Simulation summary

Ti6TeS [Amm2, orthorhombic], 1 + 1 superlattice by PET-OMAD-S (machine-learned potential) -> formation energy from the elements -0.65 eV per atom
Mg2SiGeO6 [Amm2], 2 + 2 superlattice by r2SCAN -> Ge–neighbour distance averaged over the 6 closest atoms 1.895 angstrom
Ba4Sb2Sn2AsP [P-1, triclinic], 2 + 2 superlattice by optPBE-vdW -> average volume per atom 39.2 Å³ per atom
SnPbCdZnK2Rb2 [Cm, monoclinic], 1 + 1 superlattice by PET-MAD-S 1.6 (machine-learned potential) -> formation energy from the elements -0.25 eV per atom
PtIrCaGe2 [P4/nmm, tetragonal] by SevenNet-0 (machine-learned potential) -> bulk modulus K 116 GPa
Ga4P2AsSb [I-4] by rSCAN -> average volume per atom 23.0 Å³ per atom
CdFe3 [Pm-3n, cubic] by r2SCAN -> formation energy from the elements 0.34 eV per atom
CuAgAs2S2 [P21/c], 2 + 2 superlattice by PET-OMAD-S (machine-learned potential) -> bulk modulus K 59 GPa
Cr2CN [P-6m2, hexagonal], 1 + 1 superlattice by r2SCAN-L -> DOS within ~0.4 eV of E_F 0.542 states/eV per atom
CuZr2AsP [P3m1, trigonal], 4 + 4 superlattice by PBEsol -> formation energy from the elements -1.00 eV per atom
AgSb [Pmma, orthorhombic] by rSCAN (remark: doubtful: it includes the strain energy of another functional's geometry) -> formation energy from the elements 0.11 eV per atom
Pb5SnSe6 [P4/mmm] by PBEsol -> average volume per atom 28.0 Å³ per atom
AgAuNiRhMg4 [P3m1, trigonal], 3 + 3 superlattice by PET-OMat-S (machine-learned potential) -> bulk modulus K 85 GPa
RuNb5SiGe [P-4m2, tetragonal], 2 + 2 superlattice by HSE06 -> formation energy from the elements -0.55 eV per atom
SnCo4U [F-43m, cubic] by r2SCAN (remark: doubtful: it includes the strain energy of another functional's geometry) -> formation energy from the elements 0.08 eV per atom
AlCoBe4 [F-43m, cubic] by r2SCAN -> electron band mass 4.43 m₀
TaHfO4 [P2/m, monoclinic] by rev-vdW-DF2 -> DOS within ~0.4 eV of E_F 0.628 states/eV per atom
Mn2SSe2, sheet, two layers, turned 180°, Se over S by SOGGA -> E_vac − E_F 5.29 eV
Zr3ScP2 [I4mm, tetragonal] by r2SCAN -> DOS within ~0.4 eV of E_F 0.579 states/eV per atom
InHfN2 [P4/mmm, tetragonal], 1 + 1 superlattice by RPA@r2SCAN -> formation energy from the elements -0.63 eV per atom
GaAlAu4Mg2 [P-3m1, trigonal], 1 + 1 superlattice by PBEsol -> average volume per atom 17.9 Å³ per atom
LuCsTe2 [R-3m, rhombohedral] by HSE06 -> a-axis lattice constant 4.478 angstrom, c 26.60 angstrom, crystallographic density D_x 6.071 g/cm^3, average nearest-neighbor distance 3.252 angstrom, Lu–neighbour distance averaged over the 6 closest atoms 3.071 angstrom
Ir2W [C2/m, monoclinic] by PBEsol -> calculated electronic band gap 0.00 eV
AuCuAgI2Br2 [C2, monoclinic], 1 + 1 superlattice by MACE-MPA-0 (machine-learned potential) -> maximum zone-centre phonon frequency ω_max of the modelled cell 159.6 cm^-1
PbSeS [P2_12_12, orthorhombic], 2 + 2 superlattice by GW (G0W0@HSE06) -> median optical transition energy 4.369 eV
Mn2CoIrPt4 [P4/mmm], 1 + 1 superlattice by r2SCAN (remark: doubtful: the cell isn't fully relaxed) -> DOS within ~0.4 eV of E_F 0.712 states/eV per atom, near-E_F spin polarization 16.59 %, maximum spin magnetic moment on a single atom 4.023 μ_B, element-resolved orbital moment for the most magnetic element 0.035 μ_B
beta-divanadium nitride [P-31m, trigonal] by LDA -> formation energy from the elements -1.29 eV per atom [experimental value: formation enthalpy = -264.5 kJ/mol (298 K)]
WC-type ruthenium monocarbide by r2SCAN -> DOS within ~0.4 eV of E_F 0.572 states/eV per atom
Al2YLaO6 [P4/mmm, tetragonal], 1 + 1 superlattice by TASK -> E_onset (α = 10 μm⁻¹) 5.867 eV, reflectance at 589 nm 10.56 %, refractive index at a wavelength of 589 nm 1.963, Im(ñ) at 589 nm 0.000, refractive index at a wavelength of 193 nm 2.601, Im(ñ) at 193 nm 0.444
Heusler GaFeCo2 by HISS -> calculated electronic band gap 0.00 eV [experimental value: band gap = 0 eV (metallic, no gap)]
Zr4Co4NiPd [Pmmn], 2 + 2 superlattice by EAM (force field) -> Hill shear modulus 31.68 GPa, E_VRH 88.90 GPa, ν_H 0.403, longitudinal sound speed in the polycrystalline material 4.932 km/s, polycrystalline transverse sound velocity 1.988 km/s, Debye temperature Θ_D from the average sound velocity 266.8 K
GaCoMn2 [F-43m, cubic] by PBEsol (remark: doubtful) -> average volume per atom 11.5 Å³ per atom